1. InPS4 (I-4), +1.5% biaxial strain in the (100) plane: DFT (r2SCAN) volume per atom 25 Å^3/atom [experiment: unstrained InPS4 (I-4): volume = 23.87 Å³/atom (diffraction)]
2. LiSbS2 (Pmmm): DFT (LDA) volume per atom 22 Å^3/atom
3. rhombohedral MgGeO$_3$ (R32): DFT (r2SCAN) volume per atom 10 Å^3/atom [experiment: MgGeO3 (C2/c): volume = 10.88 Å³/atom (293 K, diffraction)]
4. orthorhombic Li$_2$HOCl (Pnma): PET-OMAD-S (machine-learned potential) volume per atom 15 Å^3/atom